DFT results

Q: What does PET-OMat-S (machine-learned potential) give for Al7Cu3Ru4 [P4/mmm, tetragonal]?
A: The elastic constant C44 is 96.70 GPa and the Poisson's ratio (Hill average) is 0.261.

Q: What does SevenNet-l3i5 (machine-learned potential) give for CoTa4Si [P4/mcc, tetragonal]?
A: The elastic constant C44 is 51.48 GPa, the Poisson's ratio (Hill average) is 0.393, the longitudinal speed of sound in a polycrystal is 4.235 km/s, the transverse speed of sound in a polycrystal is 1.777 km/s and the elastic Debye temperature is 237.2 K.
Measurements on CoTa4Si (P4/mcc) find a Debye temperature of 346 K (polycrystal, calorimetric, heat capacity at 0.6-10 K).

Q: What does SevenNet-l3i5 (machine-learned potential) give for SnGe3Se3Te [R3m, rhombohedral]?
A: The elastic constant C44 is 16.42 GPa, the Poisson's ratio (Hill average) is 0.310, the longitudinal speed of sound in a polycrystal is 3.187 km/s, the transverse speed of sound in a polycrystal is 1.671 km/s and the elastic Debye temperature is 187.3 K.

Task: estimate the PET-OMat-S (machine-learned potential) result for Ti3Zr3Ge2Si [P-62m, hexagonal].
Answer: elastic constant C44 90.82 GPa, Poisson's ratio (Hill average) 0.269, longitudinal speed of sound in a polycrystal 5.996 km/s, transverse speed of sound in a polycrystal 3.369 km/s and elastic Debye temperature 425.4 K

Q: What does DFT-PBEsol give for LiTaCoGa [F-43m]?
A: The elastic constant C44 is 129.9 GPa, the Poisson's ratio (Hill average) is 0.248, the longitudinal speed of sound in a polycrystal is 5.417 km/s, the transverse speed of sound in a polycrystal is 3.136 km/s and the elastic Debye temperature is 446.4 K.

Q: What does DFT-r2SCAN give for Ca2NaKBr6 [R3, rhombohedral]?
A: The elastic constant C44 is 11.37 GPa, the highest zone-centre vibration of the computed cell is 204.2 cm⁻¹, the Poisson's ratio (Hill average) is 0.327, the longitudinal speed of sound in a polycrystal is 3.337 km/s, the transverse speed of sound in a polycrystal is 1.691 km/s and the elastic Debye temperature is 175.5 K.

Task: estimate the PET-MAD-S 1.6 (machine-learned potential) result for PbCdP2 [I-42d, tetragonal].
Answer: elastic constant C44 31.76 GPa, highest zone-centre vibration of the computed cell 300.9 cm⁻¹, Poisson's ratio (Hill average) 0.324, longitudinal speed of sound in a polycrystal 3.840 km/s, transverse speed of sound in a polycrystal 1.961 km/s and elastic Debye temperature 218.0 K

Q: What does SevenNet-0 (machine-learned potential) give for Pt4Ni3Sn [I4/mmm]?
A: The elastic constant C44 is 71.94 GPa, the Poisson's ratio (Hill average) is 0.377, the longitudinal speed of sound in a polycrystal is 4.197 km/s, the transverse speed of sound in a polycrystal is 1.864 km/s and the elastic Debye temperature is 256.2 K.

Q: What does PET-OMat-S (machine-learned potential) give for Ir3Si2 [P-3m1]?
A: The elastic constant C44 is 144.5 GPa, the Poisson's ratio (Hill average) is 0.307, the longitudinal speed of sound in a polycrystal is 5.107 km/s, the transverse speed of sound in a polycrystal is 2.693 km/s and the elastic Debye temperature is 368.1 K.

Q: What does PET-OMat-S (machine-learned potential) give for YScCSe [R3m]?
A: The elastic constant C44 is 56.90 GPa, the Poisson's ratio (Hill average) is 0.226, the longitudinal speed of sound in a polycrystal is 6.105 km/s, the transverse speed of sound in a polycrystal is 3.633 km/s and the elastic Debye temperature is 453.9 K.

Task: estimate the PET-OMAD-S (machine-learned potential) result for Zn3La2Mg3 [R3m, rhombohedral].
Answer: elastic constant C44 15.89 GPa, Poisson's ratio (Hill average) 0.342, longitudinal speed of sound in a polycrystal 3.673 km/s, transverse speed of sound in a polycrystal 1.802 km/s and elastic Debye temperature 213.4 K

Task: estimate the PET-OMat-S (machine-learned potential) result for Pt4RhV5 [P4/mmm, tetragonal].
Answer: elastic constant C44 149.9 GPa, Poisson's ratio (Hill average) 0.271, longitudinal speed of sound in a polycrystal 5.412 km/s, transverse speed of sound in a polycrystal 3.032 km/s and elastic Debye temperature 415.4 K

Q: What does EAM (force field) give for PdPt2Fe3 [P4/mmm, tetragonal]?
A: The elastic constant C44 is 88.27 GPa, the Poisson's ratio (Hill average) is 0.367, the longitudinal speed of sound in a polycrystal is 4.402 km/s, the transverse speed of sound in a polycrystal is 2.016 km/s and the elastic Debye temperature is 287.8 K.

Q: What does SevenNet-l3i5 (machine-learned potential) give for MoW6 [I4/mmm, tetragonal]?
A: The elastic constant C44 is 79.29 GPa, the Poisson's ratio (Hill average) is 0.376, the longitudinal speed of sound in a polycrystal is 4.927 km/s, the transverse speed of sound in a polycrystal is 2.197 km/s and the elastic Debye temperature is 291.9 K.

Task: estimate the PET-MAD-S 1.6+D3(BJ) (machine-learned potential) result for TiP2S6 [R3].
Answer: elastic constant C44 7.20 GPa and Poisson's ratio (Hill average) 0.225

Task: estimate the MACE-MPA-0 (machine-learned potential) result for Mn5WTi4 [P4/mmm, tetragonal].
Answer: elastic constant C44 60.08 GPa, Poisson's ratio (Hill average) 0.323, longitudinal speed of sound in a polycrystal 6.097 km/s, transverse speed of sound in a polycrystal 3.121 km/s and elastic Debye temperature 439.4 K

Task: estimate the DFT-HSE06 result for chalcopyrite ZnSiP2.
Answer: elastic constant C44 74.88 GPa, Poisson's ratio (Hill average) 0.240, longitudinal speed of sound in a polycrystal 7.075 km/s, transverse speed of sound in a polycrystal 4.137 km/s and elastic Debye temperature 511.0 K
In experiments on ZnSiP2 (I-42d), the Debye temperature is 445.2 K (calorimetric, extrapolated to 0 K).

Task: estimate the SevenNet-0 (machine-learned potential) result for YScAu2Ga2 [P-3m1].
Answer: elastic constant C44 14.48 GPa, Poisson's ratio (Hill average) 0.399, longitudinal speed of sound in a polycrystal 3.430 km/s, transverse speed of sound in a polycrystal 1.408 km/s and elastic Debye temperature 175.4 K

Q: What does PET-MAD-S 1.6 (machine-learned potential) give for PbCa4Te5 [I4/mmm, tetragonal]?
A: The elastic constant C44 is 18.21 GPa, the Poisson's ratio (Hill average) is 0.243, the longitudinal speed of sound in a polycrystal is 3.833 km/s, the transverse speed of sound in a polycrystal is 2.233 km/s and the elastic Debye temperature is 229.8 K.

Q: What does MACE-MPA-0 (machine-learned potential) give for Hf4MoPd [P4/mmm]?
A: The elastic constant C44 is 48.75 GPa, the Poisson's ratio (Hill average) is 0.358, the longitudinal speed of sound in a polycrystal is 3.816 km/s, the transverse speed of sound in a polycrystal is 1.792 km/s and the elastic Debye temperature is 222.5 K.

Q: What does MACE-MPA-0 (machine-learned potential) give for Zr4MgN5 [I4/m, tetragonal]?
A: The elastic constant C44 is 125.2 GPa, the highest zone-centre vibration of the computed cell is 454.7 cm⁻¹, the Poisson's ratio (Hill average) is 0.246, the longitudinal speed of sound in a polycrystal is 7.805 km/s, the transverse speed of sound in a polycrystal is 4.532 km/s and the elastic Debye temperature is 656.0 K.

Task: estimate the SevenNet-0 (machine-learned potential) result for InCo8Zr3 [P3m1, trigonal].
Answer: elastic constant C44 35.03 GPa and Poisson's ratio (Hill average) 0.383

Q: What does SevenNet-0 (machine-learned potential) give for Al6IrCa [P4/mmm, tetragonal]?
A: The elastic constant C44 is 20.55 GPa, the highest zone-centre vibration of the computed cell is 390.7 cm⁻¹, the Poisson's ratio (Hill average) is 0.383, the longitudinal speed of sound in a polycrystal is 5.173 km/s, the transverse speed of sound in a polycrystal is 2.251 km/s and the elastic Debye temperature is 281.0 K.

Task: estimate the MACE-MPA-0 (machine-learned potential) result for GaNiPdBa [R3m, rhombohedral].
Answer: elastic constant C44 11.51 GPa, Poisson's ratio (Hill average) 0.326, longitudinal speed of sound in a polycrystal 3.377 km/s, transverse speed of sound in a polycrystal 1.716 km/s and elastic Debye temperature 200.9 K

Task: estimate the MACE-MPA-0 (machine-learned potential) result for Ti6CoS2 [P-62m].
Answer: elastic constant C44 72.61 GPa, Poisson's ratio (Hill average) 0.322, longitudinal speed of sound in a polycrystal 6.416 km/s, transverse speed of sound in a polycrystal 3.289 km/s and elastic Debye temperature 451.4 K

Task: estimate the PET-OMAD-S (machine-learned potential) result for AlInTe2 [R3m, rhombohedral].
Answer: elastic constant C44 25.36 GPa, Poisson's ratio (Hill average) 0.269, longitudinal speed of sound in a polycrystal 3.382 km/s, transverse speed of sound in a polycrystal 1.902 km/s and elastic Debye temperature 209.3 K

Task: estimate the DFT-HSE06 result for Hf2Ni2AlSb [I-42d].
Answer: elastic constant C44 84.17 GPa, Poisson's ratio (Hill average) 0.239, longitudinal speed of sound in a polycrystal 5.148 km/s, transverse speed of sound in a polycrystal 3.015 km/s and elastic Debye temperature 381.0 K

Task: estimate the SevenNet-0+D3(BJ) (machine-learned potential) result for InBN2 [I-42d].
Answer: elastic constant C44 143.9 GPa, Poisson's ratio (Hill average) 0.293, longitudinal speed of sound in a polycrystal 7.229 km/s, transverse speed of sound in a polycrystal 3.909 km/s and elastic Debye temperature 611.4 K

Task: estimate the PET-OMat-S (machine-learned potential) result for Ni3Co5Ru2 [P3m1, trigonal].
Answer: elastic constant C44 83.78 GPa and Poisson's ratio (Hill average) 0.292

Task: estimate the PET-OMat-S+D3(BJ) (machine-learned potential) result for OsBeSi [I4mm, tetragonal].
Answer: elastic constant C44 212.4 GPa, Poisson's ratio (Hill average) 0.209, longitudinal speed of sound in a polycrystal 6.714 km/s, transverse speed of sound in a polycrystal 4.071 km/s and elastic Debye temperature 599.4 K

Task: estimate the PET-OMat-S (machine-learned potential) result for Al3CoTa2 [P6_3/mmc, hexagonal].
Answer: elastic constant C44 119.8 GPa, Poisson's ratio (Hill average) 0.226, longitudinal speed of sound in a polycrystal 5.733 km/s, transverse speed of sound in a polycrystal 3.410 km/s and elastic Debye temperature 458.5 K

Q: What does MACE-MPA-0 (machine-learned potential) give for NiHfY [P4/nmm, tetragonal]?
A: The elastic constant C44 is 21.75 GPa, the Poisson's ratio (Hill average) is 0.331, the longitudinal speed of sound in a polycrystal is 3.790 km/s, the transverse speed of sound in a polycrystal is 1.905 km/s and the elastic Debye temperature is 227.6 K.